Formula & Space group & Case & Theory & Result & observed \\
\hline
SrAl2ZrO6 & R32 & - & PBE & mean electron effective mass 1.84 electron masses & - \\
Ru & Fm-3m & - & LAK & density of states within about 0.4 eV of the Fermi level 1.079 states/eV per atom & - \\
monoclinic PtNiFe$_{2}$B$_{4}$ & Pm & -2% (001) biaxial strain & SevenNet-l3i5 (machine-learned potential) & volume 8.8 Å³ per atom & - \\
monoclinic MnMgOS & Cm & - & PBE & shortest distance from Mn to its first shell of neighbours 2.293 Å; longest distance from Mn to its first shell of neighbours 2.416 Å & - \\
cubic aluminum antimonide & F$\bar{4}$3m & - & PBEsol & formation energy -0.11 eV per atom & formation enthalpy = -12.44 kcal/mol, or -0.2697 eV/atom (sphalerite, 298 K, extrapolated from 800 K with constant ΔCp, solid-electrolyte emf) \\
rhombohedral bismuth telluride & R$\bar{3}$m & -0.8% (0001) biaxial strain & r²SCAN+D3(BJ)-ATM+SOC & volume 34.7 Å³ per atom & unstrained Bi2Te3 (R-3m): volume = 33.87 Å³/atom (diffraction) \\
CoNi2Cu2 & R-3m & -1% biaxial strain in the (0001) plane & EAM (force field) & volume 11.2 Å³ per atom & - \\
tetragonal FeCu$_{2}$GeSe$_{4}$ & I$\bar{4}$2m & using the Cu$_{2}$FeSnSe$_{4}$ cell parameters & LDA & net magnetic moment 0.00 μB per atom & - \\
hexagonal Ru$_{3}$YSi$_{2}$ & P6/mmm & -1.5% (11$\bar{2}$0) biaxial strain & PBEsol & density of states within about 0.2 eV of the Fermi level 0.871 states/eV per atom; energy relative to the unstrained cell 7.718 meV/atom; mean in-plane stress, positive in tension -5.495 GPa & - \\
trigonal PbAs$_{2}$O$_{6}$ & P$\bar{3}$1m & using the HgAs$_{2}$O$_{6}$ cell parameters & PBEsol & lowest optical phonon at the zone centre (negative if imaginary) 104.4 cm⁻¹ & - \\
tetragonal Al$_{2}$NiRu & P4mm & ε_[001] = +1.5%, uniaxial & PBE & lattice constant a 2.986 Å; lattice constant c 17.46 Å; density 6.837 g/cm³; mean distance to the nearest neighbour 2.548 Å; shortest distance from Ru to its first shell of neighbours 2.544 Å; longest distance from Ru to its first shell of neighbours 3.094 Å & - \\
In4AlAs5 & Cm & +1.5% uniaxial strain along [010] & PET-OMAD-S (machine-learned potential) & volume 27.2 Å³ per atom & - \\